First-principles data

cubic CaVO3, pressure: 12 GPa by DFT-r2SCAN -> calculated band gap 0.00 eV
GaAlN2 in P3m1, +2% uniaxial strain along [11-20], other dimensions held by SCAN -> calculated band gap 3.28 eV
tetragonal ZrSiO in P4/nmm by DFT (LDA) -> calculated band gap 0.00 eV
Ag3Cu2NiSn2 in Pmm2, -2.25% biaxial strain in the (001) plane, other dimensions held by DFT-r2SCAN -> calculated band gap 0.00 eV
monoclinic GaAlB2N4 in Cm, ε_biax = -3% in the (100) plane by DFT (LDA) -> calculated band gap 3.94 eV
hexagonal Rh5B4 in P63/mmc, -1.5% strain along [11-20], no Poisson relaxation by DFT-PBEsol -> calculated band gap 0.00 eV
In2PSb in R3m by DFT-r2SCAN -> calculated band gap 0.00 eV
monoclinic Ti3O5 in C2/m by DFT-PBEsol -> calculated band gap 0.00 eV [experiment: band gap 0.3 eV (single crystal, 295 K, onset of optical conductivity from polarized reflectivity)]